compound & symmetry & system & method & result & measured \\
\hline
monoclinic ordered In$_{0.25}$Ga$_{1.75}$Se$_5$(100) & Cm, No. 8 & - & r2SCAN+rVV10 & surface energy σ 0.20 J m-2 & - \\
orthorhombic Ca$_2$Ag$_5$Zn$_5$ & Pmmm, No. 47 & neutral missing zinc atom & r2SCAN+rVV10 & net moment change per monovacancy (ΔM$_{vac}$) 0.00 Bohr magnetons & - \\
orthorhombic Te$_2$SO$_7$ & Pmn2$_1$, No. 31 & - & HSE06 & calculated direct band gap 4.98 eV & - \\
orthorhombic Ca$_3$Cu$_2$Zn$_3$ & Cmcm, No. 63 & - & r2SCAN & B$_0$ 49 GPa & - \\
hexagonal Ti$_2$NiAl$_3$ & P6$_3$/mmc, No. 194 & - & r2SCAN & transport spin polarisation P$_t$ (negative for minority spin) -18 %; smallest principal value of the plasma frequency tensor 2.11 eV; largest principal value of the plasma frequency tensor 3.07 eV; product of bulk resistivity and electron mean free path 22.3 10⁻¹⁶ Ω m²; product of bulk resistivity and mean free path along the most favourable axis 15.9 10⁻¹⁶ Ω m²; resistivity scaling figure of merit ρ$_0$ × λ (worst axis) 27.8 10⁻¹⁶ Ω m² & - \\
orthorhombic MgCd$_2$Se$_3$ & Cmc2$_1$, No. 36 & - & r2SCAN & G-modulus 16 GPa; Young's modulus E 42 GPa & - \\
monoclinic Ca$_2$Ru$_3$O$_8$ & C2/m, No. 12 & - & r2SCAN & maximum local magnetic moment 1.18 Bohr magnetons; μ$_{0M}$ 0.00 T; FM stabilisation energy against the most favourable competing order -54 meV per magnetic atom & - \\
Fe3Ni8 & Cmmm & - & r2SCAN & maximum local magnetic moment 3.19 Bohr magnetons; μ$_{0M}$ 1.46 T; abs(P(E$_F$)) 61 %; FM stabilisation energy against the most favourable competing order 21 meV per magnetic atom & - \\
triclinic SrCuZn(PO$_4$)$_2$ & P-1, No. 2 & - & HSE06 & calculated bandgap energy 4.25 eV & - \\
Zr4GeC2 & Cmcm & (131) surface & r2SCAN+rVV10 & surface energy σ 2.19 J m-2 & - \\
monoclinic ScSb$_7$(PO$_4$)$_8$ & Cm, No. 8 & - & rev-vdW-DF2 & mass per unit volume 4.26 g/cc; energy above the convex hull of competing phases 20 meV/atom & - \\
Ta5Si3N & P63/mcm & dilute Cr solute & r2SCAN & E$_{sol}$(Cr) -0.16 eV; chromium solution energy E$_{sol}$ at saturation -0.05 eV; Cr solute misfit volume ΔV -5.0 Å³ & - \\
X2-Sc2SiO5 & C2/c & interstitial Co & r2SCAN, against HSE06's band edges & position of the defect's donor level below E$_{CBM}$ 1.60 eV; acceptor ionisation energy (E$_A$ − E$_V$) 5.32 eV; distance of the deepest charge transition level from the closer band edge 3.20 eV & - \\
Sm4RhCu3 & Pmm2 & (001) surface & r2SCAN & surface energy σ 0.84 J m-2 & - \\
tetragonal double perovskite Sr$_2$GaSbO$_6$ & - & - & HSE06 & calculated direct band gap 3.24 eV & - \\
hexagonal YTc$_2$(10-12) & P6$_3$/mmc, No. 194 & - & r2SCAN+rVV10 & vacuum work function 3.34 eV & - \\
chalcopyrite copper gallium selenide & I-42d, No. 122 & - & an optimally tuned hybrid (PBE-based, with a spin-orbit correction) & calculated difference between the minimum direct gap and the fundamental gap with the optimally tuned hybrid functional 0.00 eV & - \\
monoclinic Dy$_2$PdGe(11-2) & P2$_1$/m, No. 11 & - & r2SCAN & vacuum work function 3.67 eV & - \\
monoclinic RuSi$_2$ & C2/m, No. 12 & - & r2SCAN & weighted surface energy of the Wulff shape 1.79 J m-2; surface area fraction of the dominant form on the equilibrium crystal shape 16.6 %; flatness of the minimum-surface-energy crystal shape 1.01; elongation of the equilibrium crystal habit 1.11; sphericity of the Wulff shape 0.95; nanoparticle formation energy (size 5 nm) -0.296 eV atom⁻¹ & - \\
monoclinic Li$_{16}$CuFe$_8$B$_7$O$_{32}$ & C2, No. 5 & - & HSE06 & formation energy from the elements -2.07 eV atom⁻¹ & - \\
ZnAlPSe & R3m & - & HSE06 & mean atomic volume 21.7 Å3/atom & - \\
monoclinic Zr$_6$P$_2$N & C2/m, No. 12 & - & r2SCAN & mean atomic volume 17.9 Å3/atom & - \\
tetragonal La$_{16}$Pd$_{31}$B$_{32}$C$_{16}$Bi & I-42m, No. 121 & - & r2SCAN & formation energy from the elements -0.55 eV atom⁻¹ & - \\
Sr3(BO3)P & P63/mmc & - & QSGW & calculated bandgap energy 4.07 eV & - \\
KCu3S2 & C2/m & - & HSE06 & calculated direct band gap 1.64 eV & band gap = 1.46 eV (powder, UV-vis absorption) \\
trigonal Bi$_{15}$Mg$_{32}$NbO$_{72}$ & P3, No. 143 & - & r2SCAN & formation energy from the elements -2.10 eV atom⁻¹ & - \\
hexagonal Er$_2$CBi & P6$_3$/mmc, No. 194 & - & r2SCAN & formation energy from the elements -0.78 eV atom⁻¹ & - \\
tetragonal Bi$_2$OSe$_2$ & P4/nmm, No. 129 & calcium-for-bismuth substitution & the study of a defect (r2SCAN+rVV10, against HSE06's band edges) & ΔE$_f$ of the defect at midgap under optimal growth conditions for its formation 0.08 eV & - \\
monoclinic ordered MgSiAs$_{1.5}$P$_{0.5}$ & C2, No. 5 & - & r2SCAN & magnetization M 0.00 μB per atom & - \\
monoclinic SrLaMgTaO$_6$ & P2$_1$, No. 4 & - & HSE06 & calculated bandgap energy 5.87 eV & - \\
CsCl-type CsF & Pm-3m & - & r2SCAN & formation energy from the elements -2.79 eV atom⁻¹ & CsF (cubic, Fm-3m): formation enthalpy = -553.5 kJ/mol (298 K) \\
rhombohedral Sr$_2$CuO$_2$Cl & R-3m, No. 166 & - & r2SCAN & mass per unit volume 3.99 g/cc; energy above the convex hull of competing phases -1 meV/atom; cohesive energy 4.80 eV atom⁻¹ & - \\